Computed values

Compound & Space group & Theory & Result & observed \\
\hline
anhydrous calcium sulfate (CaSO$_{4}$) & I4$_{1}$/a, no. 88 & r2SCAN meta-GGA & volume 11.4 Å³/atom & CaSO4 (Cmcm): volume 12.73 Å³/atom (diffraction) \\
rock-salt BaO & Fm-3m & r²SCAN+rVV10 & calculated band gap 2.27 eV & band gap 3.9 eV \\